Simulation summary

K₂ZnSn₂Se₆ in P4/ncc by vdW-DF3-opt2 => lattice constant a 8.123 Å, c-axis length 19.646 Å; vs measured: a = 8.151, c = 19.57 Å (293 K, diffraction)
Eu₃S₄ in I4̄3d by r²SCAN => spin magnetic moment of Eu 6.47 μ_B